Simulation summary

When B2 zirconium cobalt(110) (space group Pm-3m, no. 221) (13.3 Å film) is calculated with DFT-r2SCAN (remark: not the ground state), the mean nearest-neighbour (NN) spacing is 2.696 Å, the z_max − z_min of the slab's atomic positions is 11.44 Å and the closest atom–atom distance is 2.563 Å.
When FeHf3Pt12 (space group P4/mmm, no. 123) is calculated with DFT-r2SCAN, the D(E) averaged from about 0.4 eV below to about 0.4 eV above E_F is 0.388 states/eV per atom, the spin polarization P close to the Fermi level is -24.37 % and the max. atomic spin moment m_s is 3.707 μB.
When a (110) film of V2Mo (about 11 Å thick, with Ge for the outermost V) is calculated with DFT-HSE06, the D(E) averaged from about 0.2 eV below to about 0.2 eV above E_F is 0.431 states/eV per atom.
We ran DFT (LDA) on an ultrathin sheet of MoReS3Se (space group P2/m, no. 10) (4 layers) and found that its D(E) averaged from about 0.2 eV below to about 0.2 eV above E_F is 0.503 states/eV per atom.
When a neutral As-on-P antisite (next to 3 As, 2 Nb and 1 Ta) in Ta2Nb2As5P3 (space group Cm) (36-atom cell) is calculated with DFT-r2SCAN, the calculated E_LUMO − E_HOMO is 0.000 eV.
We ran DFT-r2SCAN on rubidium hafnium chloride (space group R-3, no. 148) (remark: doubtful: it includes the strain energy of another functional's geometry) and found that its formation energy from the elements is -2.30 eV/atom.
We ran DFT-r2SCAN on rhenium trioxide(10-10) (space group P6/mmm, no. 191) (12.3 Å film) and found that its surface formation energy is 1.06 J m-2.
When phosphorus-site silicon (SiP) in As4Ca3P2Sr3 (space group P-62m, no. 189) (1 in 6) is calculated with DFT-HSE06, the max. atomic spin moment m_s is 0.125 μB.
When Cd3Cl3P (space group Pm, no. 6) is calculated with DFT-HSE06, the calculated largest gap near E_F is 2.039 eV and the calculated E_LUMO − E_HOMO is 2.039 eV. When Cd3Cl3P (phase not stated) is measured, the optical gap is 2.7 eV (UV-visible absorption).
We ran DFT-PBEsol on Gd substituting for Ti in CaTi2O4 (space group Cmcm) (1 in 12) and found that its a-axis length is 3.045 Å, its cell parameter along the b axis is 9.812 Å, its lattice parameter c is 10.11 Å, its average of the 6 shortest interatomic distances from the doping site is 2.234 Å and its relative change in volume per atom is 2.839 %.
When C3Ga2Hf5 (space group C2/m, no. 12) is calculated with DFT-r2SCAN, the D(E) averaged from about 0.4 eV below to about 0.4 eV above E_F is 0.250 states/eV per atom.
We ran r2SCAN+D3(BJ)-ATM on a neutral S vacancy (5-fold site) in Ba6ZrS8 (space group Fm-3m) (30-atom cell, from the pure elements) and found that its defect formation energy is 5.02 eV.
We ran MACE-MPA-0 (machine-learned potential) on SmCuO2 (space group R-3m) and found that its atomic volume is 16.8 A^3/atom. As measured, it has a volume of 16.51 Å³/atom (diffraction).
When Mg2Sn2Sr(100) (space group P4/nmm, no. 129) (7.1 Å film) is calculated with DFT-HSE06, the IP is 3.20 eV.
When MnPRh (space group Pnma, no. 62) is calculated with DFT-HSE06, the D(E) averaged from about 0.4 eV below to about 0.4 eV above E_F is 0.267 states/eV per atom, the spin polarization P close to the Fermi level is -5.28 % and the max. atomic spin moment m_s is 3.827 μB.
When CoNi2Pt3 (space group Cmmm, no. 65) is calculated with EAM (force field), the atomic volume is 12.7 A^3/atom.
We ran DFT-r2SCAN on Au2Ge2Sr(110) (space group P4/nmm, no. 129) (8.9 Å film) and found that its D(E) averaged from about 0.2 eV below to about 0.2 eV above E_F is 0.435 states/eV per atom.
When rocksalt uranium arsenide is calculated with MS-PBEl, the calculated energy gap is 0.00 eV. Experiment gives it a band gap of 0 eV (a metal, no gap).
We ran PET-MAD-S 1.6 (machine-learned potential) on GaHSiSr(11-20) (space group P3m1, no. 156) (4.2 Å film) and found that its surface formation energy is 0.89 J m-2.
When InLaOSe2(100) (space group P4/nmm, no. 129) (6.1 Å film) is calculated with DFT (LDA) (remark: doubtful: it includes the strain energy of another functional's geometry), the surface formation energy is 0.78 J m-2.
We ran BEEF-vdW on aluminum-site germanium (GeAl) (2-fold site) in Al3Rh (space group P4_2/mnm, no. 136) (1 in 24) and found that its D(E) averaged from about 0.4 eV below to about 0.4 eV above E_F is 0.234 states/eV per atom.
We ran r2SCAN+rVV10 on oxygen-site sulfur (SO) (3-fold site) in O3PdTe (space group P2_1/m, no. 11) (1 in 18) and found that its a-axis length is 3.910 Å, its cell parameter along the b axis is 6.452 Å, its lattice parameter c is 6.347 Å, its average of the 3 shortest interatomic distances from the doping site is 2.284 Å and its relative change in volume per atom is 3.350 %.
When Br5ClHgInTl (space group P1, no. 1) is calculated with DFT-PBEsol (remark: doubtful: this method may have relaxed the cell to another structure than the given one), the bulk modulus B is 17 GPa.
When Pb2SSe2Sn(100) (space group Imm2, no. 44) (8.5 Å film) is calculated with DFT (LDA) (remark: doubtful: it includes the strain energy of another functional's geometry), the surface formation energy is 0.43 J m-2.
We ran DFT-PBEsol on ordered W0.25Mo0.75C(100) (space group Pmn2_1, no. 31) (4.3 Å film) and found that its D(E) averaged from about 0.2 eV below to about 0.2 eV above E_F is 0.693 states/eV per atom.
We ran MACE-MPA-0 (machine-learned potential) on antimony-site lead (PbSb) in C2PSbTi4 (space group P-6m2, no. 187) (1 in 4) and found that its energy of substitution is 0.53 eV.
When an ultrathin sheet of ordered GaSe0.75S0.25 (space group Cm, no. 8) (2 layers) is calculated with rev-vdW-DF2, the electron band mass is 0.16 m_0.
When Se8SiTa4(001) (space group F-43m, no. 216) (15.5 Å film) is calculated with rVV10 (remark: doubtful: it includes the strain energy of another functional's geometry), the surface formation energy is 0.46 J m-2.
We ran evGW@r2SCAN on a neutral vacancy on the oxygen sublattice (VO) (next to 4 Mg) in Mg3O6Sn2Zn (space group Pm, no. 6) (24-atom cell) and found that its calculated largest gap near E_F is 2.140 eV and its calculated E_LUMO − E_HOMO is 2.140 eV.
We ran HSE03+SOC on Hf2ScSi2(100) (space group P4/mbm, no. 127) (3.5 Å film) (remark: doubtful: it includes the strain energy of another functional's geometry) and found that its surface formation energy is 2.25 J m-2.
When a neutral native palladium interstitial (Pd_i) in F6HPd (space group C2/m, no. 12) (32-atom cell) is calculated with r2SCAN+D3(BJ), the D(E) averaged from about 0.4 eV below to about 0.4 eV above E_F is 0.379 states/eV per atom.
When substitutional platinum (PtB) (7-fold site) in α-rhombohedral boron (1 in 48) is calculated with SCAN, the calculated largest gap near E_F is 0.758 eV and the calculated E_LUMO − E_HOMO is 0.000 eV. Measurements on undoped B (β (rhombohedral), R-3m) find a band gap of 1.6 eV.